DFT results

Task: estimate the DFT-PBEsol result for wurtzite HgTe (remark: doubtful).
Answer: second-order elastic constant C44 11.25 GPa, polycrystalline Poisson's ratio ν (Hill average) 0.357, longitudinal acoustic velocity (polycrystalline average) 2.744 km/s, aggregate shear-wave velocity V_S 1.294 km/s and Θ_D (elastic) 133.1 K
When HgTe (F-43m) is measured, the Poisson's ratio is 0.344 (isotropic average of measured elastic constants) and the longitudinal speed of sound is 2.76 km/s (298 K). When HgTe (zincblende, F-43m) is measured, the Debye temperature is 143 K (T → 0 limit, from elastic constants, ultrasonic pulse superposition).

Q: What does PET-OMat-S (machine-learned potential) give for Rb4Au6S5 in P31m?
A: The second-order elastic constant C44 is 6.20 GPa, the polycrystalline Poisson's ratio ν (Hill average) is 0.346, the longitudinal acoustic velocity (polycrystalline average) is 1.580 km/s, the aggregate shear-wave velocity V_S is 0.766 km/s and the Θ_D (elastic) is 79.97 K.

Q: What does MACE-MPA-0 (machine-learned potential) give for TaNbTe8 in P422?
A: The second-order elastic constant C44 is 22.91 GPa.

Task: estimate the MACE-MPA-0 (machine-learned potential) result for GdGa2AlO6 in R3.
Answer: second-order elastic constant C44 59.41 GPa, polycrystalline Poisson's ratio ν (Hill average) 0.325, longitudinal acoustic velocity (polycrystalline average) 6.261 km/s, aggregate shear-wave velocity V_S 3.190 km/s and Θ_D (elastic) 480.6 K

Q: What does DFT-PBE give for wurtzite InN (remark: doubtful)?
A: The second-order elastic constant C44 is 46.72 GPa, the polycrystalline Poisson's ratio ν (Hill average) is 0.313, the empirical-model Hv is 7.985 GPa, the longitudinal acoustic velocity (polycrystalline average) is 5.388 km/s, the aggregate shear-wave velocity V_S is 2.811 km/s and the Θ_D (elastic) is 371.7 K.
As measured, it has a Vickers hardness of 11.2 GPa and a Debye temperature of 660 K (calorimetric, fit over narrow temperature range, heat capacity Debye fit). As measured, InN (P63mc) has a C44 of 55 GPa (film, grazing-incidence inelastic x-ray scattering).

Task: estimate the CHGNet 0.3.0 (machine-learned potential) result for AgSbSn2O6 in R3.
Answer: second-order elastic constant C44 20.90 GPa, polycrystalline Poisson's ratio ν (Hill average) 0.353, longitudinal acoustic velocity (polycrystalline average) 4.204 km/s, aggregate shear-wave velocity V_S 2.004 km/s and Θ_D (elastic) 271.5 K

Q: What does GFN1-xTB (tight binding) give for wurtzite InAs?
A: The second-order elastic constant C44 is 11.30 GPa, the polycrystalline Poisson's ratio ν (Hill average) is 0.373, the empirical-model Hv is 2.216 GPa, the longitudinal acoustic velocity (polycrystalline average) is 3.599 km/s, the aggregate shear-wave velocity V_S is 1.618 km/s and the Θ_D (elastic) is 178.7 K.
As measured, InAs (F-43m) has a Poisson's ratio of 0.3, a microindentation hardness of 380 kgf/mm², a longitudinal speed of sound of 4.28 km/s and a transverse speed of sound of 2.35 km/s. As measured, InAs (zinc blende, F-43m) has a Debye temperature of 247 K.

Task: estimate the MACE-MPA-0 (machine-learned potential) result for Pt4IrAl3 in P3m1.
Answer: second-order elastic constant C44 61.60 GPa